First-principles data

With r2SCAN, we obtain for Sr6TaO8 in Fm-3m (-2% biaxial strain in the (001) plane) a volume per atom of 17.2 Å^3/atom. With PET-OMat-S (machine-learned potential), we obtain for MnRu3 in Pmmn (+1.2% biaxial strain in the (001) plane) a volume per atom of 13.4 Å^3/atom. Calculations on Al6AsP5 in Cm, No. 8 (-1% axial strain in the [001] direction) with PBEsol yield a volume per atom of 20.8 Å^3/atom. Calculations on V2Pt2Se7Te in P3m1, No. 156 (nonmagnetic calculation) with rVV10 yield a volume per atom of 22.6 Å^3/atom. With PET-OMAD-S (machine-learned potential), we obtain for Na2Sb2SeS3 in Pm, No. 6 a volume per atom of 23.1 Å^3/atom. Calculations on C12Cl8N4Se2 in C2/m, No. 12 with r²SCAN+D3(BJ) yield a volume per atom of 17.4 Å^3/atom. With PBEsol, we obtain for ZnCuSn2O6 in R3, No. 146 a volume per atom of 11.2 Å^3/atom. Calculations on V3Re2Al in P4/mmm, No. 123 with r²SCAN+rVV10 yield a volume per atom of 13.9 Å^3/atom. Calculations on La6CuAgAl6Si4 in P-62m, No. 189 with r2SCAN yield a volume per atom of 22.4 Å^3/atom. Calculations on Cu2GeS3 in Imm2, No. 44 ((001) biaxial strain, ε = +0.5%) with r2SCAN yield a volume per atom of 18.4 Å^3/atom. With MACE-MPA-0 (machine-learned potential), we obtain for Hf2GeSiO8 in I-4 a volume per atom of 10.3 Å^3/atom. Calculations on hexagonal Ge2Bi2Te5 in P-3m1 (-0.8% biaxial strain in the (0001) plane) with r²SCAN+rVV10 yield a volume per atom of 30.9 Å^3/atom. Calculations on Gd2TcGa in P63cm, No. 185 with PBE+U yield a volume per atom of 22.7 Å^3/atom. With PBEsol, we obtain for Pd4AuCuSn2 in Pmmm (-3% biaxial strain in the (001) plane) a volume per atom of 15.5 Å^3/atom. With rev-vdW-DF2, we obtain for demicheleite-(Br) (BiSBr) a volume per atom of 27.3 Å^3/atom. When it is measured, the volume is 26.00 Å³/atom (diffraction). Calculations on CaO6Br2 in C2/c, No. 15 with r²SCAN+rVV10 yield a volume per atom of 14.7 Å^3/atom.